Computed values

nickel iron chromium sulfide (NiFeCr₄S₈) in P2/m by DFT (r2SCAN) => volume per atom 16.4 Å³ per atom
Ni2CuGa in Fm-3m by DFT (r2SCAN) => volume per atom 11.3 Å³ per atom
lithium iron fluoride (LiFeF₄) in C2 by DFT (r2SCAN) => volume per atom 10.4 Å³ per atom
copper chromium selenide (CuCr₂Se₄) in C2/m by r²SCAN+rVV10 => volume per atom 18.8 Å³ per atom [measured: CuCr2Se4 (Fd-3m): volume = 19.72 Å³/atom (293 K, diffraction)]
Ca₃BN₃ in P4/mmm by r²SCAN+rVV10 => volume per atom 14.4 Å³ per atom [measured: volume = 14.78 Å³/atom (diffraction)]
TlFe(SO4)2 in P-3 by DFT (r2SCAN) => volume per atom 14.2 Å³ per atom
rubidium iron sulfide (RbFe₂S₃) in Cmcm by DFT (PBE) => volume per atom 24.1 Å³ per atom [measured: volume = 23.52 Å³/atom (diffraction)]
elpasolite Cs₂LiYCl₆ by PBE0 => volume per atom 29.3 Å³ per atom [measured: volume = 28.82 Å³/atom (diffraction)]
aluminum chloride (AlCl₃) in C2/m by r²SCAN+rVV10 => volume per atom 22.1 Å³ per atom [measured: volume = 22.09 Å³/atom (diffraction)]
lithium strontium scandium fluoride (LiSrScF₆) in P312 by DFT (r2SCAN) => volume per atom 14.1 Å³ per atom
orthorhombic CsPbCl₃ in Pnma by r²SCAN+rVV10 => volume per atom 34.6 Å³ per atom [measured: CsPbCl3 (Pm-3m): volume = 35.22 Å³/atom (diffraction)]
CoBO₃ in P6₃22, spin-restricted by r²SCAN+U => volume per atom 8.0 Å³ per atom
lithium osmium oxide (LiOsO₄) in P2/c by r²SCAN+rVV10 => volume per atom 10.6 Å³ per atom
lithium zinc arsenide (LiZnAs) in P6₃mc by DFT (r2SCAN) => volume per atom 16.6 Å³ per atom
magnesium scandium sulfide (MgSc₂S₄) in Fd3̄m by DFT (r2SCAN) => volume per atom 21.6 Å³ per atom [measured: volume = 21.43 Å³/atom (diffraction)]
calcium lead sulfide (Ca₂PbS₃) in Immm by DFT (r2SCAN) => volume per atom 24.4 Å³ per atom